We ran r2SCAN+rVV10 on InSbSe in Pm and found that its cell volume per atom is 33.4 Å3/atom.
When monoclinic Fe15RuP64 in C2, no. 5 is calculated with DFT (r2SCAN), the cell volume per atom is 14.2 Å3/atom.
We ran DFT (r2SCAN) on orthorhombic TaWB2 in Amm2, no. 38 and found that its cell volume per atom is 10.8 Å3/atom.
When monoclinic CdZn7Ta8O28 in C2, no. 5 is calculated with r2SCANh, the cell volume per atom is 13.1 Å3/atom.
When orthorhombic La2Te2S in Pnma, no. 62 is calculated with r2SCAN+rVV10, the cell volume per atom is 31.8 Å3/atom.
We ran r2SCAN+rVV10 on rhombohedral GST-124 in R3m, no. 160 and found that its cell volume per atom is 31.3 Å3/atom.
When orthorhombic ordered Zr0.5Ti0.5O2 in P21212, no. 18 is calculated with DFT (r2SCAN), the cell volume per atom is 11.4 Å3/atom.
When monoclinic B8O in Cm, no. 8 is calculated with r2SCAN+rVV10, the cell volume per atom is 7.3 Å3/atom.
We ran r2SCAN+rVV10 on hexagonal YbRhSn in P-62m, no. 189 and found that its cell volume per atom is 20.5 Å3/atom. In experiments on it, the volume is 20.01 Å³/atom (diffraction).
When triclinic Cs8CaMg3(SeO4)8·24H2O in P-1, no. 2 is calculated with DFT (r2SCAN), the cell volume per atom is 12.6 Å3/atom.
We ran r2SCAN+rVV10 on 2H-VS2 in P63/mmc and found that its cell volume per atom is 17.7 Å3/atom.
When tetragonal Cu16Mg7PdGe8Te32 in I-42m, no. 121 is calculated with r2SCAN+rVV10, the cell volume per atom is 27.8 Å3/atom.